First-principles data

crystal	space group	system	method	remark	result	expt.
Lu4AlNbO10	Cc	-	PBE	doubtful	electron effective mass 0.71 mₑ	-
Ti2AlN MAX phase	-	-	PBEsol	-	bulk modulus B 166 GPa	bulk modulus 169 GPa (powder, synchrotron X-ray diffraction in a diamond anvil cell to about 50 GPa)
PtNiCu2	R3m	+1% biaxial strain in the (10-10) plane	PBEsol	-	average volume per atom 12 A^3/atom	-
Sn3STe2	P-3m1	-2% uniaxial strain along [0001]	PBE	-	strain-induced change in total energy 1.705 meV per atom; uniaxial normal stress (compression negative) -0.873 GPa	-
Mg2CdZn3O6	Cm	-	PBEsol	-	formation energy per atom -1.8 eV atom⁻¹	-
Fe3Ga3N4Cl4	Imm2	(001) in-plane biaxial strain of +2.4%	MACE-MPA-0 (machine-learned potential)	-	average volume per atom 15 A^3/atom	-
příbramite (CuSbSe2)	-	(001) in-plane biaxial strain of +3%	HSE06	-	calculated direct band gap 1.083 eV	-
B2NP	P-6m2	-	r2SCAN	-	electron effective mass 0.26 mₑ	-
ordered W0.5Mo0.5	Cmmm	-	MACE-MPA-0 (machine-learned potential)	-	formation energy per atom 0.0 eV atom⁻¹	-
KMgSb	P4/nmm	(110) in-plane biaxial strain of -4.5%	LDA	doubtful	mean high-frequency relative permittivity 7.772; n∞ (orientational average) 2.788	-
ordered Si0.5Ge0.25Sn0.25	P-4m2	uniaxial strain ∥ [001]: -3%	LDA	-	frequency of the lowest Γ-point optical mode (negative values denote imaginary frequencies) 69.12 cm-1	-
ZrTa2Si6	C222	-	LAK	-	calculated energy band gap 0.0 eV	-
GeSi2N4	R3m	at 5 GPa	HSE06@PBE	-	calculated direct band gap 4.132 eV	-
TiSiO4	P-3m1	at 2 GPa	r2SCAN	-	electron effective mass 1.28 mₑ	-
rock-salt EuS	Fm-3m	-	PBEsol	-	avg. Fermi velocity vF 1.494 10⁵ m/s; max. atomic spin moment ms 6.748 Bohr magnetons	-
ordered Ga0.75Al0.25P0.75As0.25	Cm	-	PBE+D3	-	average volume per atom 21 A^3/atom	-
Hf2ZrTiO8	Pmm2	-	revTPSS	-	calculated energy band gap 2.4 eV	-
ordered W0.5Mo0.5S2	P-6m2	-	PBE+D3(BJ)	-	average volume per atom 17 A^3/atom	-
ordered In1.5Ga1.5N2Sb	Cm	(100) in-plane biaxial strain of +1.5%	PBEsol	doubtful	strain-induced change in total energy 3.250 meV per atom	-
InGa3N2As2	Pm	+0.75% biaxial strain in the (001) plane	PBEsol	-	DOS near EF (about ±0.2 eV) 0.113 states/eV per atom; strain-induced change in total energy 1.074 meV per atom; mean in-plane stress σ∥ (positive = tensile) 1.329 GPa	-
cubic GeTe	Fm-3m	-	revTPSS	-	average volume per atom 26 A^3/atom	volume 27.27 Å³/atom (diffraction)
TiPtSe2Te2	P-3m1	at a pressure of 2 GPa	LDA	-	DOS near EF (about ±0.2 eV) 0.663 states/eV per atom; max. atomic spin moment ms 0.060 Bohr magnetons	-
ordered As2Se0.5S0.5	Pc	at a pressure of 1 GPa	LDA	-	calculated energy band gap 0.0 eV	-
rock-salt VC	-	-	PBEsol	-	average volume per atom 9 A^3/atom	volume 9.14 Å³/atom (diffraction)